Simulation summary

Formula	Symmetry	System	Functional	Remark	Enthalpy of formation [eV atom⁻¹]	lab value
Cu3TaS2Te2	Cmm2	-	LDA	-	-0.4	-
BiSbI6	R-3	-	PBE+D3	doubtful: it includes the strain energy of another functional's geometry	-0.7	-
KCrS2	R-3m	-	LDA	doubtful: it includes the strain energy of another functional's geometry	-1.1	-
GaSc3O6	R3	-	RPBE	doubtful: it includes the strain energy of another functional's geometry	-2.9	-
ordered AlP0.6As0.4	R3m	-	GGA-PBEsol	-	-0.5	-
ordered Hg0.6Zn0.4Te	Imm2	-	r²SCAN	-	-0.3	-
Bi4InSbTe9	Cm	-	PBE+D3(BJ)	-	-0.2	-
tetragonal zircon BiVO4	-	-	GGA-PBEsol	-	-2.0	-
InGaSSe	Cm	isolated sheet, 1 layer	rev-vdW-DF2	-	-0.5	-
ordered MoS0.5Se1.5	C2/m	isolated sheet, 1 layer	r2SCAN+rVV10	doubtful: it includes the strain energy of another functional's geometry	-0.8	-
niobium tungsten selenide (NbW3Se8)	Pm	-	LDA	doubtful: it includes the strain energy of another functional's geometry	-0.6	-
magnesium cadmium zinc oxide (MgCdZn3O5)	Cm	-	GGA-PBE	-	-1.6	-
zinc-blende ZnS	-	-	PBEsol+D3	-	-0.8	formation enthalpy -206.1 kJ/mol, or -1.068 eV/atom
zinc-blende CdSe	-	-	GGA-PBE	-	-0.6	CdSe (α, P63mc): formation enthalpy -146.2 kJ/mol (298.15 K, vapour pressure)
PdNiGeSi	Pmc21	-	SevenNet-0 (machine-learned potential)	-	-0.5	-
ordered Sb2S1.5Te1.5	C2/m	-	PET-OMAD-S (machine-learned potential)	-	-0.2	-
Sc3InN4	C2/m	-	GGA-PBE	-	-1.3	-
tetragonal SnO	-	isolated sheet, 1 layer	LDA	-	-1.4	-
zirconium tin sulfide (ZrSn3S8)	R-3m	-	GGA-PBEsol	-	-0.7	-
Co-Fe compound CoFe	Pm-3m	-	AM05	doubtful: it includes the strain energy of another functional's geometry	0.4	-
Ba2OI2	Ibam	-	PBE+D3	doubtful: it includes the strain energy of another functional's geometry	-2.4	-
ScGe2SbS5	P3m1	isolated sheet, 1 layer	LDA	doubtful: it includes the strain energy of another functional's geometry	-0.8	-
In3Ga2P3As2	R3m	-	PBE+D3(BJ)	doubtful: it includes the strain energy of another functional's geometry	-0.2	-
marcasite FeS2	-	-	SevenNet-l3i5 (machine-learned potential)	-	-0.5	formation enthalpy -0.5856 eV/atom (marcasite, 298.15 K)